## corundum-type In2O3 (R-3c)
SevenNet-0+D3(BJ) (machine-learned potential) results
V/N: 13.1 A^3/atom
experiment: volume = 12.61 Å³/atom (diffraction)

## CoNiSi4 (R-3m, rhombohedral)
r²SCAN results
V/N: 12.6 A^3/atom

## CoPtSi4 (P4/mmm, tetragonal)
GGA-PBE results
V/N: 14.5 A^3/atom

## Co2NiSi6 (P-3m1, trigonal)
MACE-MPA-0 (machine-learned potential) results
V/N: 13.1 A^3/atom